Q: What does r²SCAN give for the LaTiNi2Ge2(11-20) surface (space group P-3m1) (film thickness 6.1 Å)?
A: The theoretical band gap is 0.00 eV.

Q: What does r²SCAN+SOC give for the Au2AgZn(10-10) surface (space group R-3m) (film thickness 8.4 Å)?
A: The theoretical band gap is 0.00 eV.

Q: What does HISS give for a slab cut parallel to the (010) plane of HfAuN (slab thickness of about 10 Å, surface indexed in the ordered cell)?
A: The theoretical band gap is 0.00 eV.

Q: What does HSE give for the Zr4CoPd(101) surface (space group P4/mcc) (film thickness 6.2 Å)?
A: The theoretical band gap is 0.00 eV.

Task: estimate the HSE result for the ZrNi4P2(001) surface (space group P4_2/mnm) (film thickness 7.1 Å).
Answer: theoretical band gap 0.00 eV

Task: estimate the GW (G₀W₀@r²SCAN) result for TlO3Cl (space group R3m).
Answer: theoretical band gap 6.52 eV

Q: What does optPBE-vdW give for ordered Hf0.5Zr0.5S2 (space group Cm)?
A: The theoretical band gap is 1.03 eV.

Q: What does HSEsol give for ZrTiO4 (space group I41md)?
A: The theoretical band gap is 3.91 eV.
As measured, ZrTiO4 (alloy, Pbcn) has a band gap of 3.65 eV (diffuse reflectance at room temperature).